Simulation summary

Crystal & Symmetry & Case & observed & Method & Remark & ω_max(Γ) [cm-1] \\
\hline
AlIn2Cu3O6 & C2/m & - & - & AM05 & without LO-TO splitting & 686 \\
2H-tungsten diselenide & P63/mmc & - & highest zone-centre phonon = 310 cm⁻¹ (resonant Raman scattering) & LDA & without LO-TO splitting & 310 \\
CdY2Se4 & P3m1 & pressure: 1.5 GPa & - & SevenNet-0 (machine-learned potential) & without LO-TO splitting & 280 \\
ordered W0.5Mo0.5Si2 & P2 & - & - & SevenNet-0 (machine-learned potential) & without LO-TO splitting & 341 \\
Zn2La & P6/mmm & - & - & PBEsol & without LO-TO splitting & 168 \\
PtPb3S8 & R-3m & - & - & PET-MAD-S 1.6 (machine-learned potential) & without LO-TO splitting & 321 \\
ordered W0.5Mo0.5O3 & Pmc21 & - & - & rVV10 & without LO-TO splitting & 1012 \\
RuHfPb2O6 & P4/mmm & - & - & SevenNet-l3i5 (machine-learned potential) & without LO-TO splitting & 755 \\
HgZnTe2 & P3m1 & on the lattice of CdZnTe2 & - & LDA & without LO-TO splitting & 182 \\
AgYOS & Pmm2 & - & - & PBEsol & without LO-TO splitting & 385 \\
NbBiSe4 & P-4m2 & - & - & MACE-MPA-0 (machine-learned potential) & doubtful; without LO-TO splitting & 173 \\
scandium phosphide & Fm-3m & at the lattice parameters of ScAs & - & r²SCAN & without LO-TO splitting & 244 \\
CaF2-type cobalt disilicide & - & - & - & LDA & without LO-TO splitting & 349 \\
CZTSe & I-42m & pressure: 2 GPa & Cu2ZnSnSe4 (I-4) at ambient pressure: highest zone-centre phonon = 236 cm⁻¹ (powder, Raman) & PBEsol & without LO-TO splitting & 234 \\
fluorite CdF2 & Fm-3m & - & highest zone-centre phonon = 315 cm⁻¹ (300 K, Raman scattering) & PBE+D3(BJ) & without LO-TO splitting & 296 \\
HgNi3C & Pm-3m & - & - & PBE & without LO-TO splitting & 476 \\
CuAu-ordered Al0.5In0.5As & - & under uniaxial strain of -0.8% in the [110] direction & - & PET-OMAD-S (machine-learned potential) & without LO-TO splitting & 341 \\
Zn4SnO5 & R3m & - & - & SevenNet-0 (machine-learned potential) & without LO-TO splitting & 515 \\
PtNiSi2 & Pmc21 & at 5 GPa & - & r²SCAN & without LO-TO splitting & 423 \\
Hf3V2CN4 & R-3m & - & - & PET-OMat-S (machine-learned potential) & without LO-TO splitting & 634 \\
CaV2O6 & C2/m & at 1.5 GPa & CaV2O6 (C2/m) at ambient pressure: highest zone-centre phonon = 958 cm⁻¹ (powder, Raman spectroscopy) & PBE & without LO-TO splitting & 975 \\
ordered AlSb0.5As0.5 & P-4m2 & - & - & PBE & without LO-TO splitting & 349 \\
ordered Ba0.75Ca0.25Cl2 & Pm-3m & - & - & PBE & without LO-TO splitting & 196 \\
delta-WN & P-6m2 & -2.25% biaxial strain in the (0001) plane, other dimensions held & - & r²SCAN & without LO-TO splitting & 534 \\